NiAs-type MnSe [P6_3/mmc], (0001) biaxial strain, ε_∥ = +2%, ε_⊥ = 0 | PBE0 | computed minimum direct energy gap 3.182 eV | maximum local spin moment 4.446 Bohr magnetons; vs measured: MnSe (F-43m): band gap = 3.4 eV (film)
S4SnSr2 [Ama2], (010) biaxial strain, ε_∥ = +2.4%, ε_⊥ = 0 | HSE06@PBE | computed minimum direct energy gap 3.414 eV